crystal & symmetry & case & functional & remark & result & measured \\
\hline
ordered FeAl$_{0.5}$Ga$_{1.5}$ & C2 & - & PBEsol+SOC & - & largest local magnetic moment (spin contribution) 1.172 μ_B; maximum on-site orbital magnetic moment (absolute value) 0.037 μ_B & - \\
Ba2LaRuO6 & P-1 & - & WC & not the ground state & largest local magnetic moment (spin contribution) 1.888 μ_B & ordered moment 1.96 μB (powder, for Ru, neutron diffraction) \\
KScMnCl$_6$ & P312 & - & TASK & - & largest local magnetic moment (spin contribution) 4.638 μ_B & - \\
Fr$_2$Mn$_2$BrCl$_5$ & Amm2 & - & DD-RSH-CAM & not the ground state & largest local magnetic moment (spin contribution) 4.711 μ_B & - \\
BaMnSn & P4/nmm & - & r2SCAN+rVV10 & - & largest local magnetic moment (spin contribution) 4.201 μ_B & - \\
VInPF$_6$ & P3 & - & optB88-vdW+U & - & largest local magnetic moment (spin contribution) 2.741 μ_B & - \\
CuNiGe$_3$O$_8$ & Cm & -2.25% equibiaxial strain in (100), other strain components zero & r2SCAN+rVV10 & - & largest local magnetic moment (spin contribution) 1.664 μ_B; strain energy 17.16 meV/atom; mean in-plane normal stress in the tension-positive convention -12.64 GPa & - \\
NdHI$_2$ & P6$_3$/mmc & lattice parameters set to LaHI$_2$ values & rVV10+SOC & - & largest local magnetic moment (spin contribution) 2.889 μ_B; maximum on-site orbital magnetic moment (absolute value) 0.790 μ_B & - \\
Cs$_2$SrMnBr$_6$ & P$\bar{3}$m1 & - & HSE & - & largest local magnetic moment (spin contribution) 4.675 μ_B & - \\
BaSr$_2$NiSi$_2$O$_8$ & P$\bar{3}$m1 & - & r²SCAN & - & largest local magnetic moment (spin contribution) 1.739 μ_B & - \\
RbFeS$_2$ & C2/c & - & r2SCAN0 & - & largest local magnetic moment (spin contribution) 3.815 μ_B & ordered moment 1.83 μB (for Fe, ordered moment quoted from Bronger and co-workers) \\
Hg2CuTi-type Ti$_2$CoGa & - & - & HSEsol & doubtful & largest local magnetic moment (spin contribution) 1.470 μ_B & - \\
Mn$_5$HgS$_2$Te$_4$ & P3m1 & lattice parameters set to Cd$_5$HgS$_2$Te$_4$ values & HSE & - & largest local magnetic moment (spin contribution) 4.731 μ_B & - \\
Ni$_2$TaPO$_7$ & Cm & - & PBEsol+SOC & not the ground state & largest local magnetic moment (spin contribution) 1.598 μ_B; maximum on-site orbital magnetic moment (absolute value) 0.187 μ_B & - \\
MnAl & P4/mmm & P = 15 GPa & PBEsol+SOC & - & largest local magnetic moment (spin contribution) 1.742 μ_B; maximum on-site orbital magnetic moment (absolute value) 0.036 μ_B & MnAl (τ, P4/mmm) at ambient pressure: ordered moment 1.94 μB (for Mn) \\
Sr$_2$CrNbO$_6$ & C2/m & uniaxial strain ∥ [010]: +1% & r²SCAN & not the ground state & largest local magnetic moment (spin contribution) 2.484 μ_B; strain energy 0.995 meV/atom; uniaxial stress σ (positive in tension) 2.608 GPa & - \\